GeS2-II by PET-MAD-S 1.6 (machine-learned potential) -> average volume per atom 24.3 Å3/atom; vs experimental value: volume 22.88 Å³/atom (diffraction)
ZnSiN2 in P-6m2, pressure: 6 GPa by PBE+D3(BJ) -> computed energy gap 0.00 eV
HfTi3 in P4/mmm, under +6.75% shear between [110] and [001] by PBE -> lowest optical-branch frequency at the BZ center (negative for an imaginary mode) 92.53 cm^-1
MnSe in R-3m, biaxially strained by -2% in the (0001) plane by HSE06 -> total magnetic moment per atom 0.00 μB/atom
Al4P3As in R3m by r2SCAN+D4 -> harmonic average of the effective mass of holes over crystal directions 0.420 m0
Cd2HgS2Se in P3m1 by AM05 -> average volume per atom 26.2 Å3/atom
Sn2SSe in Pmn2_1, biaxially strained by -1.5% in the (010) plane by rev-vdW-DF2 -> harmonic average of the effective mass of holes over crystal directions 0.219 m0, elastic strain energy 3.369 meV atom⁻¹, avg. in-plane stress (+ = tension) -1.379 GPa
orthorhombic La2Ti2O7 in Cmc2_1, biaxially strained by -1.5% in the (001) plane by PBE (remark: doubtful) -> CBM effective mass 2.34 m0